First-principles data

GGA-PBEsol gives AlGaInN$_{3}$ in No. 36 (+0.5% (010) biaxial strain) a volume of 12.4 Å³ per atom.
GGA-PBE predicts that ScY$_{2}$BN$_{4}$ in No. 25 has a volume of 14.0 Å³ per atom.
rev-vdW-DF2 gives Al$_{2}$Ni in No. 164 (-0.8% [0001] uniaxial strain) a volume of 13.7 Å³ per atom.
PET-OMat-S (machine-learned potential) gives PbTi2SnO6 in Fm-3m a volume of 12.4 Å³ per atom.
PBE+D3(BJ) gives Sn$_{2}$TiS$_{6}$ in No. 164 (-2.4% (0001) biaxial strain) a volume of 20.5 Å³ per atom.
GGA-PBEsol gives CoSc$_{3}$C$_{4}$ in No. 71 (-1% [100] uniaxial strain) a volume of 10.8 Å³ per atom. Experiment gives unstrained CoSc3C4 (Immm) a volume of 11.11 Å³/atom (293 K, diffraction).
GGA-PBEsol predicts that ordered GaSb$_{0.25}$As$_{0.75}$ in No. 156 has a volume of 24.4 Å³ per atom.
GGA-PBE gives Si$_{4}$GeC$_{3}$ in No. 215 (-2% [111] uniaxial strain) a volume of 12.7 Å³ per atom.
GGA-PBE gives InAu in No. 221 a volume of 21.4 Å³ per atom.
EAM (force field) predicts that Al$_{7}$Co$_{3}$Ti$_{6}$ in No. 25 has a volume of 16.0 Å³ per atom.
GGA-PBE gives Pd$_{2}$CaPAs in No. 99 a volume of 18.4 Å³ per atom.
AM05 gives SnTi$_{2}$SrO$_{6}$ in No. 123 a volume of 11.9 Å³ per atom.